Calculations on BaCaBi (space group P4/nmm) with DFT (r2SCAN) yield a C33 of 41.69 GPa, a C44 of 6.42 GPa, a Poisson's ratio (Voigt–Reuss–Hill average) of 0.292, a speed of sound (longitudinal, polycrystalline) of 2.752 km s⁻¹, a speed of sound (shear waves, polycrystal) of 1.491 km s⁻¹ and a θD from elastic constants of 145.5 K.
Calculations on a thin film exposing the (110) face of TiRhAs (roughly 8 angstroms thick, using the ordered phase's crystallographic axes, outermost arsenic atoms replaced by bismuth) with DFT (r2SCAN) yield a density of electronic states g(E) within roughly 0.2 eV on either side of the Fermi level of 0.377 states/eV per atom.
With hybrid DFT (HSE06), we obtain for GaBAs2(11-20) surface (space group P3m1) (film thickness 3.7 Å) a mean nearest-neighbour distance of 2.084 Å, a slab thickness between the outermost nuclei of 2.600 Å and a shortest nearest-neighbor distance of 1.975 Å.
Calculations on Tl substituting for Hg in Mg2HgZnS4 (space group P3m1) (1 in 4) with hybrid DFT (HSE06) (remark: doubtful) yield a cell spin magnetic moment of 0.500 μB and a largest single-site spin moment (m_max) of 0.131 μB.
Calculations on Ba2PtSi (space group R3m) with hybrid DFT (HSE06) yield a computed bandgap energy of 0.0 eV.
With DFT (r2SCAN), we obtain for Cd substituting for In in Mg5Zn2In (space group Fmmm) (1 in 4) a c of 13.02 Å, an avg. dopant–NN distance (10 neighbors) of 3.016 Å and a relative change in volume per atom of -0.430 %.
Calculations on orthorhombic CuGeO3 (space group Pmma) with MACE-MPA-0+D3(BJ) (machine-learned potential) (remark: not the ground state) yield a V/N of 12 Å3/atom. Measurements on CuGeO3 (Pmma) find a volume of 11.95 Å³/atom (diffraction).
With hybrid DFT (HSE06), we obtain for ZnSe(11-20) surface (space group R3m) (film thickness 6.0 Å) a VBM depth below vacuum of 6.4 eV. Measurements on ZnSe (F-43m) find an ionisation energy of 6.7 eV (approximate).
With DFT (r2SCAN), we obtain for BeZnS2(110) surface (space group I-42d) (film thickness 7.2 Å) a surface energy σ of 0.6 J m⁻².
Calculations on neutral platinum on the nickel site in MoPtPdNi (space group P4mm) (calculated in a cell of 32 atoms) with DFT-PBEsol yield a density of electronic states g(E) within roughly 0.4 eV on either side of the Fermi level of 0.889 states/eV per atom.
Calculations on a neutral Cu interstitial in wurtzite ZnS (space group P63mc) (36-atom cell) with DFT (r2SCAN) (remark: doubtful: the moment doesn't fit the electron count, so bands are partly filled on this k-mesh) yield a computed widest DOS gap near the Fermi level EF of 2.076 eV and a computed energy separation between the highest filled and lowest empty states of 0.000 eV. Experiment gives undoped ZnS (2H, P63mc) a band gap of 3.91 eV (2 K, gap at Gamma).
With TM, we obtain for neutral selenium on the copper site (next to 1 Cu, 2 S, 2 Se and 2 Zr) in Cu2ZrSSeTe (space group P-1) (24-atom supercell, elemental reference states) (remark: doubtful: it includes the strain energy of another functional's geometry) a ΔEf of 1.3 eV.
With GAM, we obtain for InGaAl2P4 (space group Pmm2) a computed widest DOS gap near the Fermi level EF of 2.023 eV and a computed energy separation between the highest filled and lowest empty states of 2.023 eV.
With hybrid DFT (HSE06), we obtain for a neutral Au-on-Cs antisite in Cs2AuMnBr6 (space group I4/mmm) (30-atom cell) a computed widest DOS gap near the Fermi level EF of 1.173 eV, a computed energy separation between the highest filled and lowest empty states of 0.650 eV, a cell spin magnetic moment of 12 μB and a largest single-site spin moment (m_max) of 4.126 μB.
Calculations on an indium-on-calcium substitution in Ca2SnO4 (space group Pbam) (substituted fraction x = 1/8) with hybrid DFT (HSE06) yield a computed widest DOS gap near the Fermi level EF of 3.583 eV and a computed energy separation between the highest filled and lowest empty states of 0.000 eV. Experimentally, undoped Ca2SnO4 (Pbam) has a band gap of 5.05 eV.
Calculations on Co3Zn(110) surface (space group P4/mmm) (film thickness 3.6 Å) with DFT-PBEsol (remark: doubtful) yield a spin polarization P close to the Fermi level of -69.42 %.
Calculations on neutral yttrium on the magnesium site (site 1 of 2) in CaMg6Y (space group P-6m2) (calculated in a cell of 48 atoms) with DFT (r2SCAN) yield a density of electronic states g(E) within roughly 0.4 eV on either side of the Fermi level of 0.659 states/eV per atom.
With DFT (r2SCAN), we obtain for Ag2O3(110) surface (space group Fdd2) (film thickness 16.2 Å) a VBM depth below vacuum of 6.4 eV.
Calculations on a magnesium-on-calcium substitution in Ca2PtAl3 (space group R-3m) (dopant: Mg, 25%) with OFR2 yield a density of electronic states g(E) within roughly 0.4 eV on either side of the Fermi level of 0.415 states/eV per atom.
Calculations on SrCaSe3S (space group Aem2) with GLLB-SC yield an effective mass of electrons of 0.43 m_0.
With DFT-PBEsol, we obtain for the neutral silver vacancy in Pd3AgZn (space group C2/m) (calculated in a cell of 30 atoms) a density of electronic states g(E) within roughly 0.4 eV on either side of the Fermi level of 0.557 states/eV per atom.
Calculations on the (100) surface of LaSnO (space group P4/nmm) (4.0 Å film) with MACE-MPA-0 (machine-learned potential) yield a surface energy σ of 0.7 J m⁻².
Calculations on Mg3Y3AuCu2 (space group P31m) with r2SCAN+D3(BJ) yield a density of electronic states g(E) within roughly 0.4 eV on either side of the Fermi level of 0.802 states/eV per atom.
Calculations on UMoN4 (space group P4/mmm) with hybrid DFT (HSE06) yield a computed bandgap energy of 0.0 eV.
With DFT (r2SCAN), we obtain for the neutral tellurium vacancy in LaTeO4F (space group C2/m) (calculated in a cell of 28 atoms) a cell spin magnetic moment of 2 μB and a largest single-site spin moment (m_max) of 0.680 μB.
Calculations on a platinum-on-silver substitution in PdAu4Ag4 (space group I4/mmm) (substituted fraction x = 1/12) with DFT (r2SCAN) yield an a-axis lattice constant of 8.668 Å, a c of 4.062 Å, an avg. dopant–NN distance (12 neighbors) of 2.880 Å and a relative change in volume per atom of -0.565 %.
With DFT-PBEsol, we obtain for neutral ruthenium on the aluminum site in WRu2Al (space group Fm-3m) (calculated in a cell of 32 atoms) a density of electronic states g(E) within roughly 0.4 eV on either side of the Fermi level of 0.793 states/eV per atom.
With MACE-MPA-0 (machine-learned potential), we obtain for IrPt4Ni7 (space group P-3m1) a bulk modulus K of 231 GPa.
With r2SCAN+rVV10, we obtain for CoNi2Sn4(110) surface (space group C2/m) (film thickness 11.3 Å) a computed bandgap energy of 0.0 eV.
With hybrid DFT (HSE06), we obtain for BaMgAu2Zn2 (space group P-3m1) a density of electronic states g(E) within roughly 0.2 eV on either side of the Fermi level of 0.449 states/eV per atom.
With DFT (LDA), we obtain for Ta4W3Mo4(110) surface (space group C2/m) (film thickness 8.9 Å) a density of electronic states g(E) within roughly 0.2 eV on either side of the Fermi level of 0.807 states/eV per atom.
With PBEsol+DMFT, we obtain for Co3Cu2 (space group R-3m) a maximum PM-phase persistent d-shell moment of 0.944 μB, a largest instantaneous d-electron local moment of 1.633 μB and a quasiparticle mass renormalisation of 2.507.